Simulation summary

Formula  Space group  Functional  Result  experiment
tetragonal Ti2TaZn  P4/mmm  r²SCAN  V_zz(Ti) 1.28 ×10²¹ V/m²; η of the EFG at Ti 0.00; abs(C_Q) for Ti 7.63 MHz; highest zero-field quadrupole resonance frequency of the Ti nuclei 1.64 MHz; V_zz(Ta) 15.5 ×10²¹ V/m²; η of the EFG at Ta 0.00  -
CdSiO3  C2/c  r²SCAN  calculated minimum direct band gap 3.50 eV  CdSiO3 (P21/c): band gap = 5.1 eV (powder, 10 K, synchrotron UV-VUV luminescence excitation edge)
Ca3CoRhO6  C2/c  r2SCAN+U  ρ 4.81 g/cm3  -
monoclinic Ba8Mn8O21  Pm  r2SCAN+U shifted to the HSE06 gap  principal index of refraction at λ = 589 nm with vibration direction 28° from c 2.30; RI at 589 nm (vibration direction 28° from a) 2.33; RI at 589 nm (along b) 2.40  -
BaAgTaSe4  P21/m  r2SCAN+rVV10 shifted to the HSE06 gap  calculated absorption threshold measured from the band-gap energy 0.07 eV; threshold energy for direct absorption of 10 per micrometer 2.77 eV; direct contribution to the absorption coefficient at 589 nm 0.00 per μm; limiting efficiency of a 0.5-micrometre-thick solar cell based on the direct absorption spectrum 12.2 %  -
cubic AgZnCr4S8  F-43m  r²SCAN  bulk modulus B 91 GPa  -
tetragonal FeNi6Ag  P4/mmm  r²SCAN  shortest Fe–Ni bond length 2.46 Å; first-neighbor distance r(Ni–Ni) 2.46 Å; shortest Ni–Ag bond length 2.53 Å  -
tetragonal SrCaGa2N2  P4mm  r²SCAN  average Bader volume of Sr 16.6 Å³; average Bader volume of Ca 13.1 Å³; average Bader volume of Ga 19.1 Å³; average Bader volume of N 18.0 Å³  -
defect pyrochlore CsFe2F6  Pnma  r2SCAN+U  heat of formation -2.77 eV atom⁻¹  -
FeNi4Pd  C2/m  HSE  calculated band gap 0.00 eV  -
monoclinic Tl2Cr2US6  C2/m  r²SCAN  heat of formation -1.11 eV atom⁻¹  -
triclinic C9H6FNO3S  P-1  r2SCAN+rVV10  elastic tensor component C24 -1.5 GPa; elastic tensor component C25 -1.0 GPa; elastic tensor component C26 1.4 GPa; elastic tensor component C34 10.4 GPa; elastic tensor component C35 5.4 GPa; elastic tensor component C36 0.5 GPa  -
ZnAlB  P-3m1  r²SCAN  width of the photon-energy range with hyperbolic dispersion 0.00 eV; average interband contribution to Im(ε) in the 800–2500 nm range 54  -
fergusonite terbium tantalate  -  r²SCAN  hole effective mass at 10° from the normal to the ab plane 1.1 m₀; m_h* (10° from a) 3.0 m₀; b-axis hole mass m_h,b 6.3 m₀  -
trigonal Cs3AgMg2Br9  P-3m1  r2SCAN+rVV10  shortest Mg–Br bond length 2.66 Å; shortest Ag–Br bond length 2.73 Å; shortest Cs–Br bond length 3.77 Å  -
Sc3Zr2Al3  Immm  r²SCAN  ε_2^inter(0.5 eV) 50; ε_2^inter(0.75 eV) 46; ε_2^inter(1 eV) 36; ε_2^inter(1.25 eV) 31; ε_2^inter(1.5 eV) 28; ε_2^inter(2 eV) 22  -
monoclinic K2Ce2CrSe6  C2/m  r2SCAN+rVV10  heat of formation -1.59 eV atom⁻¹  -
orthorhombic Ca3Ni4As4  Immm  r²SCAN  shear elastic modulus 45.1 GPa; Young's modulus (Y) 116 GPa; Poisson's ratio 0.29; ρ 5.59 g/cm3; K 88.3 GPa; elastic anisotropy (universal index) 0.31  -
monoclinic C4H13Cl2N5O2  C2/c  r2SCAN+rVV10  shortest H–O bond length 0.98 Å; shortest H–N bond length 1.01 Å; shortest C–H bond length 1.08 Å; shortest C–N bond length 1.31 Å; shortest H–Cl bond length 2.07 Å  -
monoclinic C7H4ONBr  P2_1  r2SCAN+rVV10  energy offset between the first and second valence bands 0.00 eV  -
cubic ScPdPtCu  F-43m  r²SCAN  Sc 3d PDOS at E_F (states/eV/Sc atom) 0.44; Pd 4d PDOS at E_F (states/eV/Pd atom) 0.26; Pt 5d PDOS at E_F (states/eV/Pt atom) 0.24; Cu 3d PDOS at E_F (states/eV/Cu atom) 0.11  -
orthorhombic Y3Au  Pnma  r²SCAN  μ_0M 0.049 T; spin polarization ratio at the Fermi level 10 %  -
trigonal Ni3CuGa2  P-3m1  r²SCAN  ρλ figure of merit along the worst transport axis 10.4 ×10⁻¹⁶ Ω m²  -
monoclinic Rb3NpF7  Cm  r2SCAN+U  net magnetization 0.27 Bohr magnetons per atom  -